## KBaHgSb (space group P-43m, cubic)
TASK results
hole conductivity effective mass (directional harmonic mean): 0.388 m0
optical transition energy (median): 2.904 eV

## Mn5Co6Si (space group Immm, orthorhombic)
PBEsol results
mean atomic volume: 11.0 Å3/atom

## orthorhombic BeSiN2 (space group Pna21), -1.6% uniaxial strain along [010]
LDA results
calculated smallest valence-to-conduction band gap at the same k-point: 5.087 eV

## C20H28Br2O4 (space group P2_1/c, monoclinic), external pressure of 4 GPa
r2SCAN+D3(BJ) results
hole conductivity effective mass (directional harmonic mean): 3.125 m0

## Hf6VCrMn8 (space group I4/mmm)
r2SCAN results
remark: doubtful
calculated VBM–CBM gap: 0.00 eV

## Ba2MgAs2 (space group Ibam)
PET-OMAD-S (machine-learned potential) results
remark: without LO-TO splitting
maximum zone-center phonon frequency (no LO-TO splitting): 291 cm-1

## CoInRu4 (space group Pm, monoclinic)
r2SCAN results
average DOS within approximately ±0.2 eV of the Fermi level: 1.034 states/eV per atom
degree of spin polarisation around EF: -5.10 %
largest on-site spin moment: 1.681 μ_B

## InGaAlSb3 (space group Cm, monoclinic)
PBEsol results
GH: 26.58 GPa
VRH-averaged elastic modulus E: 67.58 GPa
isotropic Poisson ratio (VRH): 0.271
Vickers hardness predicted by an empirical model: 4.013 GPa
longitudinal sound velocity vl (polycrystalline): 4.032 km/s

## C4H12Cl6O4Ta2 (space group P-1, triclinic)
MACE-MPA-0+D3(BJ) (machine-learned potential) results
mean atomic volume: 14.1 Å3/atom

## URhAl (space group P-62m, hexagonal)
r2SCAN results
magnetic moment: 0.75 μB per atom
experiment: net moment = 0.35 μB/atom (at 2 K, by magnetometry, on a single crystal)

## 4H-Ag (space group P6_3/mmc, hexagonal)
LDA results
average DOS within approximately ±0.2 eV of the Fermi level: 0.278 states/eV per atom
mean Fermi speed: 13.58 10⁵ m/s

## Y2CuZn4Ga3 (space group P-4m2, tetragonal)
HSE06 results
mean atomic volume: 18.0 Å3/atom